{"compound": "2H-SiC(11-20) slab", "system": "d_slab = 10.8 Å, hydrogen termination", "experimental value": "bulk SiC (cubic, F-43m): smallest direct gap = 6.0 eV (300 K)", "method": "PBE+D3(BJ)", "calculated lowest direct bandgap [eV]": 2.849}
{"compound": "Ni2Ga2S4Br3Cl", "system": "two-dimensional crystal", "method": "LDA", "remark": "doubtful: it includes the strain energy of another functional's geometry", "ΔHf [eV atom⁻¹]": -0.68}
{"compound": "tetragonal Hf2Au", "space_group": "I4/mmm", "system": "biaxially strained by -0.75% in the (001) plane", "method": "PW91", "density of electronic states g(E) within roughly 0.4 eV on either side of the Fermi level [states/eV per atom]": 0.485}
{"compound": "hexagonal Ta5NbN6", "space_group": "P-6", "system": "neutral vacancy on the N sublattice, 36-atom supercell", "method": "PBEsol", "avg. 1NN radial relaxation around the defect (+ outward, − inward) [Å]": -0.020, "maximum host-atom displacement [Å]": 0.100}
{"compound": "orthorhombic SiSeS", "space_group": "Pban", "system": "Br at the Se position, on 1 of 16 sublattice sites", "method": "r²SCAN+D3(BJ)", "total spin moment per cell [μB]": 1, "largest local spin magnetic moment μ_spin [μB]": 0.248}
{"compound": "alpha-quartz-type BeF2", "experimental value": "formation enthalpy = -1026.8 kJ/mol (quartz type, 298 K)", "method": "SevenNet-0 (machine-learned potential)", "ΔHf [eV atom⁻¹]": -3.24}
{"compound": "TaNbC2", "space_group": "P-6m2", "system": "Pb substituting for Ta (site 1 of 2), 1 in 9", "method": "PBE", "lattice constant a [Å]": 3.737, "lattice constant c [Å]": 13.43, "mean dopant-site bond length (CN = 5) [Å]": 2.361, "volumetric strain based on volume per atom [%]": 2.386}
{"compound": "Zr3Si3N8", "space_group": "R3", "system": "neutral N vacancy (next to 1 Si), 28-atom cell", "method": "PBEsol", "total spin moment per cell [μB]": 1, "largest local spin magnetic moment μ_spin [μB]": 0.188}
{"compound": "monoclinic Si2GeN4", "space_group": "P21/m", "system": "S at the N position (site 2 of 4), on 1 of 16 sublattice sites", "method": "LDA", "remark": "doubtful: the moment doesn't fit the electron count, so bands are partly filled on this k-mesh", "calculated largest spacing between adjacent energy levels near the Fermi level [eV]": 1.931, "calculated energy gap between occupied and unoccupied states [eV]": 0.000}
{"compound": "cubic ordered Sc0.75Al0.25N", "space_group": "Pm-3m", "method": "PET-OMAD-S+D3(BJ) (machine-learned potential)", "Debye characteristic temperature from elastic data [K]": 955.3}
{"compound": "monoclinic Bi2Sb2SeTe5", "space_group": "Cm", "method": "SevenNet-l3i5+D3(BJ) (machine-learned potential)", "compression modulus [GPa]": 36}
{"compound": "trigonal ScAgP2S6", "space_group": "P-31c", "experimental value": "volume = 21.28 Å³/atom (diffraction)", "method": "r²SCAN+D3(BJ)", "volume [Å³ per atom]": 21.0}